1. MoP₂ (No. 36), He in an interstitial position: r²SCAN ΔM_tot of the cell on adding one He atom 0.00 Bohr magnetons
2. Y3O4Br (Cmcm): HSE net magnetic moment μ 0.00 μB/atom
3. Ba₁₉Ga₉N₉ (No. 12), (11-1) slab: r2SCAN+rVV10 work function φ 2.24 eV
4. Ca₅ZnO₆ (No. 12): a search for surface states (r2SCAN) (remark: may differ on a face or cut of like energy) calculated surface Eg with a semi-local functional 3.36 eV
5. wurtzite-derived Zn₂SbN₃: HSE calculated energy gap 1.61 eV; vs experiment: Zn2SbN3 (alloy, P63mc): band gap = 1.55 eV (film, 4.25 K, near-band-edge photoluminescence)
6. SrNb4O6 (P4/mmm): r²SCAN V/N 12.8 Å^3/atom
7. PbZrO4 (Cmmm): HSE calculated minimum direct energy gap 2.49 eV, bandgap calculated with spin–orbit coupling (SOC) 2.53 eV
8. Zr₁₀N₂H (No. 1), spin polarization neglected: r²SCAN V/N 18.8 Å^3/atom
9. TaVC (No. 156): r2SCAN+rVV10 density 11.00 g/cc, ΔE vs. competing phases 58 meV/atom, E_coh per atom 7.59 eV/atom, total DOS at the Fermi energy 0.29 per eV per atom
10. ordered In₀.₅Al₀.₅P (No. 115): r²SCAN net magnetic moment μ 0.00 μB/atom
11. Cs₂Hg₆S₇ (No. 102): r2SCAN+rVV10 net magnetic moment μ 0.00 μB/atom
12. CrIn₁₅Sb₈P₈ (No. 5): r2SCAN+rVV10 density 5.31 g/cc, ΔE vs. competing phases 74 meV/atom, E_coh per atom 3.16 eV/atom
13. AgCd₃GaS₅ (No. 1): G0W0@r2SCAN calculated G0W0 band gap 2.30 eV
14. Bi₁₂MnTa₃O₂₈ (No. 1): HSE calculated energy gap 0.83 eV
15. As₄S₅ (No. 11): DD-r2SCANH with spin-orbit coupling minimum direct energy gap less the fundamental gap with the dielectric-dependent hybrid DD-r²SCANH 0.25 eV
16. ScInSe₃ (No. 36): r2SCAN+rVV10 calculated energy gap 1.47 eV